Tl3RuF6 in Fm-3m by SevenNet-l3i5 (machine-learned potential) → formation energy -1.74 eV/atom
SrPbZr2O6 in P4/mmm by r²SCAN+rVV10 → volume 14.2 Å³/atom
ordered NbS1.5Se0.5, sheet by rSCAN → density of states within about 0.2 eV of the Fermi level 0.782 states/eV per atom
TiMg in R-3m by PET-MAD-S 1.6 (machine-learned potential) → formation energy 0.23 eV/atom
ordered Cd0.5Zn0.5Te in P3m1 by PBE+D3(BJ) → electron effective mass 0.08 m_e
TaNbAsP in Imm2, biaxially strained by +1.5% in the (001) plane by DFT (r2SCAN) (remark: doubtful: the average over energy may be far from the value at the Fermi level itself, and can even change the other way) → density of states within about 0.2 eV of the Fermi level 0.155 states/eV per atom
Al3PAsSb in P3m1, at the lattice parameters of Ga3PAsSb by PET-MAD-S 1.6 (machine-learned potential) → lowest optical phonon at the zone centre (negative if imaginary) 57.42 cm⁻¹
BN (boron nitride) in Fmm2, -3% [001] uniaxial strain by GW (G0W0@PBEsol) → theoretical smallest direct gap 6.331 eV [experiment: BN (hexagonal (layered), P63/mmc): smallest direct gap 6.42 eV (film, 300 K, photocurrent excitation spectroscopy)]
PbSb2O6-type calcium metaantimonate in P-31m by DFT-PBEsol → volume 13.5 Å³/atom [experiment: volume 13.27 Å³/atom (294 K, diffraction)]
NiPdRh4S8 in F-43m, +1.2% biaxial strain in the (001) plane by PET-OMat-S (machine-learned potential) → energy relative to the unstrained cell 1.711 meV/atom, mean in-plane stress, positive in tension 1.480 GPa
SiO2 (silica) in Ama2 by DFT-PBEsol → electron effective mass 0.56 m_e [experiment: SiO2 (amorphous): electron mass 0.5 m_e (film, tunnelling effective mass, thermally grown thin oxide, Fowler-Nordheim tunnelling)]
CsNaPb2I6 in P4/mmm by DFT-PBEsol → density 4.557 g/cm³, mean distance to the nearest neighbour 3.364 Å, lattice constant a 6.236 Å, lattice constant c 12.48 Å, mean distance from the Na site to its 12 nearest neighbours 4.338 Å
hexagonal Na3Bi in P63/mmc by DFT-PBEsol → lattice constant a 5.407 Å, lattice constant c 9.622 Å, density 3.789 g/cm³, mean distance to the nearest neighbour 3.161 Å [experiment: a = 5.459 Å (Na3As type), density 3.7 g/cm³ (X-ray density)]
CoCu in Cm by SevenNet-l3i5 (machine-learned potential) → bulk modulus 204 GPa
TiN (titanium nitride), at p = 3 GPa by revPBE → density of states within about 0.2 eV of the Fermi level 0.428 states/eV per atom, mean Fermi velocity 6.975 10⁵ m/s, Drude plasma energy (mean over directions) 7.636 eV, resistivity times mean free path, ρλ (mean over directions) 6.068 10⁻¹⁶ Ω m² [experiment: TiN (Fm-3m) at ambient pressure: plasma energy 7 eV]
AgAlSeS in I2_12_12_1 by DFT-PBEsol → longest distance from Al to its first shell of neighbours 2.392 Å
6H-SiC in P63mc, -1.6% biaxial strain in the (0001) plane by mBJ → theoretical smallest direct gap 4.073 eV [experiment: unstrained SiC (cubic, F-43m): smallest direct gap 6.0 eV (300 K)]
V2CrB in Pnma by DFT-PBE → formation energy -0.27 eV/atom
Sr2SbTaO6 in P4/mmm by DFT-PBEsol (remark: doubtful: it includes the strain energy of another functional's geometry) → formation energy -2.55 eV/atom
In2GaAsSb2 in P3m1, -1% [1-100] uniaxial strain by DFT-PBE → lattice constant a 4.463 Å, lattice constant c 11.02 Å, density 5.357 g/cm³, mean distance to the nearest neighbour 2.691 Å, shortest distance from Sb to its first shell of neighbours 2.685 Å, longest distance from Sb to its first shell of neighbours 2.880 Å
AuBiPI in R3m by PBEsol+D3 → theoretical band gap 0.00 eV
Mo2TiNbN4 in Pmmm, on the lattice of Hf2TiNbN4 by LAK → density of states within about 0.2 eV of the Fermi level 0.630 states/eV per atom
ScBiMn2O6 in R3, +3.6% [0001] uniaxial strain by PBE0 → magnetic moment 0.80 μB/atom
titanite-type MnSi2O5, FM by PBEsol+U → magnetic moment 0.62 μB/atom